According to r²SCAN, Sr3SO6 (R-3) has a cell volume per atom of 12.8 A^3/atom.

According to r²SCAN, NiCuSb2 (P-3m1) has a cell volume per atom of 18.3 A^3/atom. In the lab, NiCuSb2 (P-3m1) shows a volume of 18.26 Å³/atom (diffraction).

According to r²SCAN, Gd3ScO6 (Cmc21) has a cell volume per atom of 14.1 A^3/atom.

At the HSE06 level, Cu2ZnGeSe2S2 (Pmn2_1) shows a cell volume per atom of 20.5 A^3/atom.

According to r2SCAN+rVV10, AuIn15As16 (I-43m) has a cell volume per atom of 27.9 A^3/atom.

According to HSE06, ScV3O9 (P21/m) has a cell volume per atom of 11.5 A^3/atom.

According to r²SCAN, BaTb2PdO5 (P4/mbm) has a cell volume per atom of 14.0 A^3/atom. As measured, BaTb2PdO5 (P4/mbm) has a volume of 14.06 Å³/atom (diffraction).

According to r2SCAN+rVV10, Rb2Pb2Te3 (C2/c) has a cell volume per atom of 40.6 A^3/atom.

According to r²SCAN, ZrTi2Co (P4/mmm) has a cell volume per atom of 16.6 A^3/atom.

According to r2SCAN+rVV10, Sc2CuSe (P4/nmm) has a cell volume per atom of 19.3 A^3/atom.

According to rev-vdW-DF2, HfTa2Te6 (C2/m) has a cell volume per atom of 27.6 A^3/atom.

According to r2SCAN+rVV10, BaSrZrSnO6 (F-43m) has a cell volume per atom of 14.0 A^3/atom.